Computed values

| formula | symmetry | system | theory | calculated bandgap energy [eV] | measured |
|---|---|---|---|---|---|
| Ba2 Se3 | P-1, no. 2 | - | HSE06 | 2.1 | - |
| C14H18Br2At2N2 | P-1 | +1.5% uniaxial strain along [100] | HSE06 | 3.5 | - |
| Cu2 In2 Mg1 S5 | P1, no. 1 | - | PBEsol | 0.0 | - |
| Mg4 O8 Si1 Sn1 | P3m1, no. 156 | - | HSE06 | 4.8 | - |
| Al2 Mo2 Ti1 | P4/mbm, no. 127 | -3.6% (110) biaxial strain | HSE06 | 0.0 | - |
| CsHgNO3Cl2 | P63/mmc | +0.5% biaxial strain in the (10-10) plane | mTASK | 4.4 | unstrained CsHgNO3Cl2 (P63/mmc): band gap 3.1 eV |
| Se3 Sr4 Te1 | I4/mmm, no. 139 | - | DD-r²SCANH | 3.4 | - |
| Cu2 Hg1 Sn1 Te4 | Fmm2, no. 42 | - | r²SCAN | 0.0 | - |
| L12 PtNi3 | Pm-3m | +2% biaxial strain in the (111) plane | PBEsol | 0.0 | - |
| Co3 Cu1 Nb2 | R-3m, no. 166 | +1% (10-10) biaxial strain | PBEsol | 0.0 | - |
| Ag1 Hf1 Zr2 | P4/mmm, no. 123 | - | LAK | 0.0 | - |
| Al2 As5 In4 N1 | P3m1, no. 156 | -3% (0001) biaxial strain | r²SCAN+D3(BJ) | 0.0 | - |